Computed values

Y3CuSi2Al3 [P-62m, hexagonal] by BLYP => V/N 20.2 Å³ per atom
Zn2SSe [C2, monoclinic] by MS1 => V/N 21.3 Å³ per atom
HfSiC2 [P3m1, trigonal], under uniaxial strain of +0.5% in the [0001] direction by DFT (PBEsol) => V/N 13.1 Å³ per atom
chalcopyrite silver aluminum disulfide [I-42d, tetragonal], under uniaxial strain of -2% in the [001] direction by PET-OMAD-S (machine-learned potential) => V/N 20.6 Å³ per atom [expt.: unstrained AgAlS2 (I-42d): volume = 20.80 Å³/atom (diffraction)]
Sc3AlC [P63/mmc, hexagonal] by MACE-MPA-0 (machine-learned potential) => V/N 18.2 Å³ per atom
MgCdO2 [R3m, rhombohedral] by DFT-LDA => V/N 13.4 Å³ per atom
In4Sb3P [Cm, monoclinic] by DFT (PBEsol) => V/N 32.1 Å³ per atom
HfNb2N [P4/nmm, tetragonal], +3% (001) biaxial strain by DFT (PBEsol) => V/N 15.2 Å³ per atom